hexagonal BaTiO3: theory against experiment

Lattice constant c
- calculated, GGA-PBE: 14.05 Å
- calculated, GGA-PBEsol: 13.88 Å
- calculated, r²SCAN: 13.95 Å
- experiment: 13.965 Å (6-layer polytype)
- experiment: 13.967 Å (hexagonal)
- experiment: 14.05 Å (hexagonal)

Volume
- calculated, r2SCAN+rVV10: 13.09 Å³/atom
- calculated, SevenNet-0+D3(BJ) (machine-learned potential): 13.33 Å³/atom
- calculated, MACE-MPA-0 (machine-learned potential): 13.62 Å³/atom
- calculated, r2SCANh: 13.11 Å³/atom
- calculated, PET-OMat-S (machine-learned potential): 13.61 Å³/atom
- calculated, PET-OMAD-S (machine-learned potential): 13 Å³/atom
- calculated, rigid-ion Morse (force field): 13.31 Å³/atom
- calculated, optB88-vdW: 13.55 Å³/atom
- calculated, HSE: 13.08 Å³/atom
- calculated, r²SCAN: 13.21 Å³/atom
- calculated, GGA-PBEsol: 12.95 Å³/atom
- calculated, PET-MAD-S 1.6 (machine-learned potential): 13.18 Å³/atom
- calculated, GGA-PBE: 13.54 Å³/atom
- experiment: 13.21 Å³/atom (296 K, diffraction)

Lattice constant a
- calculated, r²SCAN: 5.727 Å
- calculated, GGA-PBE: 5.763 Å
- calculated, GGA-PBEsol: 5.687 Å
- experiment: 5.724 Å (6H perovskite)
- experiment: 5.726 Å (6-layer polytype, powder X-ray diffraction)
- experiment: 5.73 Å (hexagonal)

Density
- calculated, r2SCAN+rVV10: 5.92 g/cm³
- calculated, r²SCAN: 5.86 g/cm³
- calculated, HSE: 5.92 g/cm³
- calculated, r2SCANh: 5.91 g/cm³
- calculated, GGA-PBEsol: 5.97 g/cm³
- calculated, GGA-PBE: 5.718 g/cm³
- experiment: 5.806 g/cm³ (hexagonal)
- experiment: 5.8 g/cm³ (hexagonal)